First-principles data

* Cd2 Hg3 S2 Se2 Te1 (space group Pm): DFT-r2SCAN volume 29.1 Å3/atom
* alpha-calcium fluoride, +3% biaxial strain in the (110) plane: SCAN+rVV10 volume 13.8 Å3/atom [measured: unstrained CaF2 (Fm-3m): volume = 13.59 Å³/atom (diffraction)]
* Hf2FeCoNi2GaAl (space group Pmm2): DFT-r2SCAN volume 13.7 Å3/atom
* Mg2YSbO6 (space group R3): DFT-r2SCAN volume 11.6 Å3/atom
* Cs6AgAuO2 (space group P-6m2): SevenNet-l3i5 (machine-learned potential) volume 40.5 Å3/atom
* Al1 Mo1 V2 (space group P4₂/mmc): MS1 volume 14.2 Å3/atom
* HgPb2SnS4 (space group Cmmm): PET-MAD-S 1.6 (machine-learned potential) volume 25.0 Å3/atom
* Au1 Nb6 Ni1 (space group Pm-3): DFT-r2SCAN volume 17.1 Å3/atom
* C₈H₈O₂Te₂ (space group P-1): HSE06+D3 volume 12.4 Å3/atom
* Ge1 Ta1 (space group F-43m): DFT-HSE06 volume 24.6 Å3/atom
* Co2 Fe1 Ga2 Ir2 Zn1 (space group P4mm): DFT-r2SCAN volume 12.6 Å3/atom
* Al1 Ga1 In3 N5 (space group R3m), -0.75% uniaxial strain along [11-20]: DFT-r2SCAN volume 13.6 Å3/atom
* carbonyl sulfide (space group R3m), at 4.5 GPa: HSE06+D3 volume 16.4 Å3/atom
* USi3 (space group Pm-3m): DFT-PBEsol volume 15.8 Å3/atom [measured: volume = 16.44 Å³/atom (diffraction)]
* Zr5Ru4In (space group P4/mmm), +1.2% uniaxial strain along [100]: DFT-r2SCAN volume 18.4 Å3/atom
* Co3 Ru3 Ti1 W1 (space group P-4m2), +2% biaxial strain in the (100) plane: DFT-r2SCAN volume 12.9 Å3/atom